Computed values

As measured, CaMgSi2O6 (C2/c) has a = 9.752, b = 8.926, c = 5.248 Å (powder XRD, on the paper's own axes). As measured, unstrained CaMgSi2O6 (diopside, C2/c) has a density of 3.3 g/cm³ (approximate value). Calculations on diopside (CaMgSi2O6) (space group C2/c) (+2% biaxial strain in the (001) plane) with r2SCAN yield a cell parameter a of 9.946 Å, a unit-cell edge length b of 9.089 Å, a c of 5.242 Å, a ρ of 3.171 g cm⁻³, a mean NN distance of 1.735 Å and a shortest center-to-vertex distance in the O coordination polyhedron of 1.598 Å. Calculations on monoclinic RuO4 (space group C2/c, #15) (biaxially strained by +0.75% in the (100) plane) with LDA yield a calculated smallest valence-to-conduction band gap at the same k-point of 2.187 eV. With PBEsol, we obtain for a two-dimensional crystal of ScBiSb2Te6 (in-plane εxx = εyy = +1.5%) a ΔE vs. the undeformed cell of 3.009 meV atom⁻¹ and an average in-plane stress (tensile positive) of 1.005 N/m. Calculations on GeSi3 (space group R3m) (+4.5% biaxial strain in the (0001) plane, other dimensions held) with GFN1-xTB (tight binding) yield a lowest zone-center optical phonon frequency (negative if imaginary) of 83.33 cm-1. With SevenNet-l3i5 (machine-learned potential), we obtain for monoclinic Mn3FeP4 (space group Pm, #6) a cell volume per atom of 11.8 Å^3/atom. With PBEsol, we obtain for orthorhombic Ga8PAs6Sb (space group Pmm2, #25) (biaxially strained by -2% in the (001) plane) a hole eff. mass (directional harmonic avg.) of 0.072 m₀, a ΔE vs. the undeformed cell of 7.011 meV atom⁻¹ and an avg. in-plane stress (+ = tension) of -2.406 GPa. As measured, unstrained BaAlBO3F2 (P63/m) has a volume of 12.12 Å³/atom (diffraction). Calculations on BaAlBO3F2 (space group P-62c) (-1% biaxial strain in the (0001) plane) with PET-OMAD-S (machine-learned potential) yield a cell volume per atom of 11.8 Å^3/atom. In experiments on SrTiO3 (cubic perovskite, Pm-3m), the highest zone-centre phonon is 544 cm⁻¹ (single crystal, 300 K, infrared ellipsometry). With PBE, we obtain for tetragonal SrTiO3 (space group P4mm, #99) (remark: without LO-TO splitting) a highest phonon wavenumber at q = 0 (without LO–TO splitting) of 544 cm-1.